Simulation summary

When La10OSe14 in I4_1/acd is calculated with HSE06+D3, the formation energy is -2.48 eV per atom.
When full-Heusler HfRu2Sn is calculated with BEEF-vdW, the lattice constant a is 6.459 Å.
As measured, ZrO2 (P42/nmc) has an electronic permittivity of 4.9 (tetragonal, average over directions). We ran r2SCANh on zirconium(IV) oxide (ZrO2) in P4_2/nmc and found that its electronic permittivity is 4.83.
When K3YF6 in P21/c is calculated with PBE0, the calculated band gap is 9.39 eV.
Experiment gives CaTa2O6 (phase not stated) a static permittivity of 21.2 (ceramic, sintered at 1600 C). We ran HSEsol on orthorhombic calcium metatantalate and found that its static dielectric constant is 35.4.
We ran r2SCAN+D3 on zirconium nickel stannide half-Heusler and found that its bulk modulus is 136 GPa.
When ilmenite FeTiO3 in R-3 (on the r2SCAN+U structure) is calculated with HSE06, the calculated band gap is 2.53 eV.
When Ba2GaTe5Y in Cmc2_1 is calculated with RPBE, the formation energy is -1.32 eV per atom.
When K3NaSe8Sn3 in P4/nbm is calculated with BEEF-vdW, the volume is 33.1 Å³ per atom.
When Ni3Sn4 in C2/m is calculated with B3LYP, the elastic constant C33 is 150 GPa, the elastic constant C44 is 63.1 GPa and the elastic constant C66 is 42.2 GPa.
Experimentally, GaMo4S8 (F-43m) has a = 9.73 Å (single crystal, X-ray diffraction). When GaMo4S8 in F-43m is calculated with BLYP, the lattice constant a is 10.032 Å.
We ran an optimally tuned hybrid with spin-orbit coupling on calcium diiodide (CaI2) in P-3m1 (after r2SCAN+rVV10 structural relaxation) and found that its calculated least direct gap is 6.34 eV.
As measured, O9V5 (P-1) has a volume of 10.09 Å³/atom (diffraction). We ran HSEsol on Magnéli phase O9V5 in P-1 and found that its volume is 9.9 Å³ per atom.
In experiments on WC (P-6m2), a = 2.906, c = 2.838 Å (hexagonal, X-ray diffraction). We ran r2SCAN0 on hexagonal tungsten monocarbide and found that its lattice constant a is 2.894 Å and its lattice constant c is 2.822 Å.
In experiments on CeP12Ru4 (Im-3), the band gap is 0.09 eV (filled skutterudite, resistivity). We ran B3LYP on CeP12Ru4 in Im-3 (r2SCAN-optimized structure) and found that its calculated least direct gap is 0.73 eV.
In experiments on Bi2ZnB2O7 (Pba2), a = 10.823, b = 11.016, c = 4.884 Å (293 K, diffraction, on the paper's own axes). When bismuth zinc oxyborate (Bi2ZnB2O7) in Pba2 is calculated with BEEF-vdW, the lattice constant a is 10.993 Å, the lattice constant b is 11.164 Å and the lattice constant c is 4.975 Å.
When Y2S3 (P21/m) is measured, the volume is 23.57 Å³/atom (293 K, diffraction). We ran HSEsol on delta-diyttrium trisulfide in P2_1/m and found that its volume is 23.1 Å³ per atom.
When silicon diphosphate (SiP2O7) in Pa-3 is calculated with optB88-vdW, the formation energy is -2.38 eV per atom.
As measured, Re (P63/mmc) has a C33 of 683 GPa (hcp), a C44 of 168.5 GPa (hexagonal, single crystal, 293 K, ultrasonic) and a C66 of 171.4 GPa (hexagonal, single crystal, 298 K). We ran vdW-DF2 on hcp rhenium and found that its elastic constant C33 is 566 GPa, its elastic constant C44 is 130 GPa and its elastic constant C66 is 146 GPa.
In experiments on CeRu4Sb12 (Im-3), a = 9.266 Å (X-ray diffraction). We ran B3LYP on CeRu4Sb12 in Im-3 and found that its lattice constant a is 9.443 Å.
Experiment gives Li2ZrO3 (C2/c) a smallest direct gap of 5.5 eV (powder, UV-vis diffuse reflectance). When m-lithium zirconium oxide is calculated with PBE, the calculated least direct gap is 3.93 eV.
Experiment gives InPS4 (I-4) a = 5.623 Å (tetragonal). When InPS4 in I-4 is calculated with optB88-vdW, the lattice constant a is 5.671 Å and the lattice constant c is 9.170 Å.
As measured, AlSb (F-43m) has a volume of 28.86 Å³/atom (diffraction). We ran PET-MAD (a learned potential that was trained on r2SCAN), at its own relaxed structure and not DFT's on aluminium antimonide (AlSb) and found that its volume is 29.6 Å³ per atom.
In the lab, NaBrO3 (P213) shows a shear modulus of 16.68 GPa (cubic, single crystal, 298 K, Hill average of single-crystal constants, adiabatic, ultrasonic pulse), a Poisson's ratio of 0.263 (cubic, single crystal, 300 K, Hill average of single-crystal constants, adiabatic, ultrasonic pulse), a C11 of 54.78 GPa (single crystal) and a C12 of 19.1 GPa (cubic, single crystal, 298 K). When sodium bromate (NaBrO3) in P2_13 is calculated with vdW-DF3-opt2, the isotropic shear modulus is 19.6 GPa, the isotropic Young's modulus is 49.1 GPa, the isotropic Poisson's ratio is 0.252, the elastic constant C11 is 64.4 GPa, the elastic constant C12 is 17.3 GPa and the elastic constant C13 is 17.3 GPa.
Measurements on AlBeHO5Si (P21/c) find a bulk modulus of 159 GPa (euclase, single crystal, isothermal, pressure derivative assumed 4, static compression). When euclase (AlBeHO5Si) is calculated with BLYP, the bulk modulus is 140 GPa.
Experimentally, Er (P63/mmc) has a = 3.559, c = 5.592 Å. We ran PBE+D3 on elemental erbium (Er) in P6_3/mmc and found that its lattice constant a is 3.534 Å and its lattice constant c is 5.483 Å.
As measured, Al2Ca3O12Si3 (Ia-3d) has a refractive index of 1.735 (grossular, at 589 nm). We ran HSE06 on Al2Ca3O12Si3 garnet (remark: of the electrons alone, at long wavelengths) and found that its refractive index is 1.72 and its birefringence is 0.000.
As measured, NbC (Fm-3m) has a shear modulus of 200 GPa (cubic, 293 K), a Young's modulus of 580 GPa, a Poisson's ratio of 0.21 (fcc), a C11 of 620 GPa (rock salt, single crystal) and a C12 of 200 GPa (rock salt, single crystal). We ran r2SCAN+rVV10 on rock-salt NbC in Fm-3m and found that its isotropic shear modulus is 218 GPa, its isotropic Young's modulus is 532 GPa, its isotropic Poisson's ratio is 0.221, its elastic constant C11 is 694 GPa, its elastic constant C12 is 129 GPa and its elastic constant C13 is 129 GPa.
In experiments on CdSiP2 (I-42d), the band gap is 2.2 eV (chalcopyrite, 298 K). When chalcopyrite cadmium silicon diphosphide (r2SCAN-optimized structure) is calculated with QSGW with the vertex, the calculated band gap is 2.24 eV.
When Ba5O15Ta4 in P-3m1 (r2SCAN-optimized structure) is calculated with r2SCANh, the calculated least direct gap is 4.42 eV.
When YSi (Cmcm) is measured, the formation enthalpy is -0.698 eV/atom (298 K). We ran PET-OMATPES (a learned potential that was trained on r2SCAN), at its own relaxed structure and not DFT's on CrB-type YSi in Cmcm and found that its formation energy is -0.90 eV per atom.
We ran AM05 on CoGe3La in I4mm and found that its formation energy is -0.68 eV per atom.